Computed values

Calculations on C20H10N2 (space group P-1) with PBEsol+D3 (remark: doubtful) yield an electron effective mass of 2.87 m_e.
With r²SCAN+rVV10, we obtain for AgSnBi (space group I4mm) a formation energy of 0.15 eV/atom.
With r2SCAN meta-GGA, we obtain for WRu2Co (space group R-3m) a density of states within about 0.2 eV of the Fermi level of 0.825 states/eV per atom, a mean Fermi velocity of 4.632 10⁵ m/s, a spin polarisation near the Fermi level of -30.11 % and a largest spin moment on one atom of 2.068 μB.
With MS-B86bl, we obtain for GeSi₃C₃ (space group R3m, rhombohedral) a density of states within about 0.4 eV of the Fermi level of 0.169 states/eV per atom.
With DFT (PBEsol), we obtain for Mo6AgSe8 (space group R-3) a theoretical band gap of 0.00 eV. When it is measured, the band gap is 0 eV (Chevrel phase, a metal, no gap).
With HSE06+D3(BJ), we obtain for NbS₂ (space group R3m, rhombohedral) (remark: doubtful: it includes the strain energy of another functional's geometry) a formation energy of -1.22 eV/atom. Measurements on NbS2 (phase not stated) find a formation enthalpy of -356 kJ/mol (298.15 K).
With DFT (PBEsol), we obtain for InZnY (space group Imm2, orthorhombic) a density of states within about 0.2 eV of the Fermi level of 0.534 states/eV per atom.
With PET-OMat-S (machine-learned potential), we obtain for HgTi2C (space group R-3m) a shear modulus (Hill average) of 79.21 GPa, a Young's modulus (Hill average) of 195.8 GPa, an elastic constant C11 of 267.5 GPa, an elastic constant C12 of 79.08 GPa, an elastic constant C13 of 46.48 GPa and an elastic constant C33 of 240.1 GPa.
Calculations on Cd₃Hg₂S₄Te (space group R3m, rhombohedral) (+1.5% (101̄0) biaxial strain) with r2SCAN meta-GGA yield a volume of 27.8 Å³/atom.
Calculations on Au₂UGe₂ (space group I4/mmm, tetragonal) with DFT-LDA (remark: not the ground state) yield a theoretical band gap of 0.00 eV.
With r2SCAN meta-GGA, we obtain for ordered Hf₀.₅Zr₀.₅Zn₂ (space group Immm, orthorhombic) a formation energy of -0.31 eV/atom.
Calculations on Al₄Ga₃InAs₈ (space group C2, monoclinic) with r2SCAN meta-GGA yield a volume of 23.5 Å³/atom.
Calculations on HfCaN₂ (space group Imma, orthorhombic) (ordered P1̄ structure) with DFT (PBEsol) yield a formation energy of -1.61 eV/atom.
Calculations on a sheet of Hg6TeS3Se2 (+0.8% biaxial strain in its plane) with DFT (PBEsol) yield a theoretical band gap of 0.33 eV.
Calculations on Zn4SeTe2S (space group Cm) (+1.6% uniaxial strain along [001]) with Stillinger-Weber (force field) yield a volume of 25.1 Å³/atom.
Calculations on CaInI3 (space group R3m) with GW (G0W0 from r²SCAN) yield a theoretical smallest direct gap of 5.335 eV.
Calculations on GaBr₂I (space group C2/m, monoclinic) (at a pressure of 2 GPa) with HSE06+D3(BJ) yield a theoretical band gap of 3.76 eV.
Calculations on tetragonal YC₂ (under uniaxial strain of -1% in the [110] direction) with DFT-LDA yield a volume of 12.9 Å³/atom. Experiment gives unstrained YC2 (I4/mmm) a volume of 13.95 Å³/atom (diffraction).
With PBEsol+D3, we obtain for SnMg₂SiN₄ (space group I4̄2m, tetragonal) (at a pressure of 3 GPa) a hole mass (harmonic mean over directions) of 1.334 m_e.
With GW (G0W0 from PBEsol), we obtain for Xe (space group Im-3m) a theoretical band gap of 9.45 eV. Measurements on Xe (solid) find a band gap of 9.3 eV (direct).
With HSE06 hybrid DFT, we obtain for PtIrSr₂Si₂ (space group P4̄m2, tetragonal) ([100], [001] shear strain component = +5.4%) a theoretical band gap of 0.00 eV.
With r2SCAN meta-GGA, we obtain for AlGaCuPt (space group F4̄3m, cubic) a formation energy of -0.49 eV/atom.
With r²SCAN+rVV10, we obtain for AlSc₄SeS₂ (space group P2/m, monoclinic) a formation energy of -1.60 eV/atom.
Calculations on Y₃ScGeBiS₂ (space group Pm, monoclinic) with MS-PBEl yield a density of states within about 0.2 eV of the Fermi level of 0.274 states/eV per atom.
Calculations on Sc2Ru3Co (space group R-3m) (-1% uniaxial strain along [0001]) with r2SCAN meta-GGA yield a magnetic moment of 0.16 μB/atom.
With HSE06+D3, we obtain for InSeBr (space group P6₃mc, hexagonal) a theoretical band gap of 2.66 eV.
Calculations on Cr2SSe2 (space group R-3m) with rev-vdW-DF2 yield a theoretical band gap of 0.00 eV.
With TASK, we obtain for Cu₂BaO₂ (space group I4₁/amd, tetragonal) (+3% (110) biaxial strain) a theoretical band gap of 2.24 eV.
Calculations on La₃B₂C₂As₂ (space group C2/m, monoclinic) with MACE-MPA-0 (machine-learned potential) yield a volume of 20.3 Å³/atom.
With WC, we obtain for MgSb₄O₈ (space group P1̄, triclinic) (at the lattice parameters of MgBi₄O₈) a theoretical band gap of 1.54 eV.
With PET-OMAD-S (machine-learned potential), we obtain for AuV₂Ta₆ (space group Immm, orthorhombic) (remark: without LO-TO splitting) a highest zone-center phonon of 233 cm-1.
Calculations on Al₆CuIr₃ (space group P3m1, trigonal) with rMS-RPBEl yield a density of states within about 0.2 eV of the Fermi level of 0.398 states/eV per atom.